Crystal  Space group  System  Method  Remark  Result  experiment
GeSiTa2  Cmmm, no. 65  -  DFT (PBEsol)  without LO-TO splitting  ω_max(Γ) 404 cm⁻¹  -
AgAuIn2  P4/mmm, no. 123  under an applied pressure of 10 GPa  HSE12  -  calculated energy gap 0.00 eV  -
NbRuSi  P-6m2, no. 187  at the lattice parameters of NbRuGe  SCAN  -  density of electronic states g(E) within roughly 0.2 eV on either side of the Fermi level 0.488 states/eV per atom; Fermi-surface average of v_F 5.697 10⁵ m/s  -
Al3AuPd2  P4/mmm, no. 123  -  PET-OMat-S (machine-learned potential)  -  formation enthalpy -0.69 eV/atom  -
FrInO2  I-42d, no. 122  uniaxial strain ε = -2% along [100]  r2SCAN+D3(BJ)-ATM  -  average high-frequency dielectric constant 3.712; n_avg (long-wavelength limit, mean over directions) 1.927  -
MgCuLa  P-62m  -  HSEsol+SOC  -  density of electronic states g(E) within roughly 0.2 eV on either side of the Fermi level 0.646 states/eV per atom  -
Au4La5YZn2  I4mm, no. 107  -  r2SCAN+SOC  -  volume 26.0 Å³/atom  -
2H-WSe2  P63/mmc  +0.5% uniaxial strain along [11-20]  GFN1-xTB (tight binding)  -  volume 18.9 Å³/atom  unstrained WSe2 (P63/mmc): volume = 20.26 Å³/atom (diffraction)
TaV  P4/nmm  2 + 2 superlattice  vdW-DF3-opt2  -  volume 15.5 Å³/atom  -
wurtzite gallium monophosphide  P63mc, no. 186  under biaxial strain of +1% in the (11-20) plane  DFT (r2SCAN)  without LO-TO splitting  ω_max(Γ) 365 cm⁻¹  unstrained GaP (zincblende, F-43m): highest zone-centre phonon = 365 cm⁻¹ (quoted experimental phonon frequency)
ZrSc5Ru2Pt4  I4/mmm  -  MACE-MPA-0 (machine-learned potential)  -  volume 17.6 Å³/atom  -
Bi2BrClMg2S4  Cm, no. 8  -  DFT (PBEsol)  -  min. optical phonon freq. at Γ (imag. as negative) 40.20 cm⁻¹; average high-frequency dielectric constant 7.237; n_avg (long-wavelength limit, mean over directions) 2.690  -